Calculated properties

Crystal; Space group; System; Functional; Remark; Result; expt.
triclinic Gd₁₆CoSi₇O₄₀; P1; -; r²SCAN; -; "ρ 6.78 g/cm^3; energy above the lowest-energy combination of other phases 12 meV per atom; cohesive energy 6.82 eV per atom"; -
ScInS2; R-3m; -; r2SCAN+rVV10; -; total magnetic moment per atom 0.0 Bohr magnetons per atom; -
LiLu2AgO4; P2/m; (001) surface; r2SCAN+rVV10; -; valence band maximum below the vacuum level 4.1 eV; -
V4Mo3Tc; Pmmm; (021) surface; r²SCAN; -; work function 4.2 eV; -
hexagonal Y₇CdGa₁₆; P6/mmm; -; r²SCAN; -; bulk elastic modulus 77 GPa; -
monoclinic Cs₃TaO₃(O₂); Cm; -; r²SCAN; -; atomic volume 23 Å^3/atom; -
trigonal Al₄GeSe₃; P3̄m1; -; r²SCAN; -; "modulus of elasticity in shear 13 GPa; elastic modulus (E) 32 GPa"; -
tetragonal Nb₄CN₄; I4/m; -; r²SCAN; -; bulk elastic modulus 264 GPa; -
rhombohedral Hg₂TeS; R3m; (112̄0)-oriented surface; RPBE; relaxed again to a volume 11% larger than its try's; DFT-RPBE adsorption energy E_ads of H 0.28 eV; -
cubic YPaO₄; Fd3̄m; -; r²SCAN; -; "ρ 8.18 g/cm^3; energy above the lowest-energy combination of other phases 24 meV per atom; cohesive energy 7.64 eV per atom"; -
NaLiGe; R-3m; -; r2SCAN+rVV10; -; "modulus of elasticity in shear 18 GPa; elastic modulus (E) 44 GPa"; -
tetragonal GdLu₂Al₅O₁₂; I4̄2d; -; HSE06; -; calculated smallest direct band-gap energy E_g,dir 6.25 eV; -
orthorhombic Ca₈Cr₇NbO₃₂; I222; -; r2SCAN+U; -; "ρ 3.22 g/cm^3; energy above the lowest-energy combination of other phases 46 meV per atom"; -
rhombohedral BaSrCaTeO₆; R3; -; HSE06; -; total magnetic moment per atom 0.0 Bohr magnetons per atom; -
tetragonal CsAlTa₄Te₄; P4/m; -; r2SCAN+rVV10; -; formation energy per atom -0.6 eV per atom; -
tetragonal CaReO₄; I4₁/amd; -; r²SCAN; -; "ρ 5.40 g/cm^3; energy above the lowest-energy combination of other phases 92 meV per atom; cohesive energy 5.77 eV per atom"; -
triclinic CrSn₂O₄(PO₄)₂; P1̄; -; r2SCAN+rVV10; -; atomic volume 14 Å^3/atom; -
rhombohedral Sc₄Zr₃O₁₂; R3; ion: Cu, by: interstitial, directions: 1; r2SCAN (on a learned potential's structures, which DFT didn't relax again where its forces were small, with any size correction from that potential's own relaxations); -; E_m (Cu_i, lowest-barrier path) 1.35 eV; -
cubic Cs₂Pb₂O₃; I2₁3; -; r2SCAN+rVV10; -; bulk elastic modulus 24 GPa; -
perovskite-type YRh₃B; Pm3̄m; -; r²SCAN; -; atomic volume 15 Å^3/atom; volume 14.44 Å³/atom (diffraction)
monoclinic CsZn₄(BO₃)₃; P2/c; neutral vacancy on the oxygen sublattice; r²SCAN; -; change in net magnetic moment per vacancy 0.00 μB; -
hexagonal InGa₃Sb₃As; P6₃mc; -; HSE06; -; total magnetic moment per atom 0.0 Bohr magnetons per atom; -
orthorhombic RhBi₄; Fddd; (113)-oriented surface; r2SCAN+rVV10; -; specific surface energy 0.5 J m⁻²; -
triclinic Li₆Zn₆V₅SbO₂₄; P1; -; PBEsol; -; atomic volume 13 Å^3/atom; -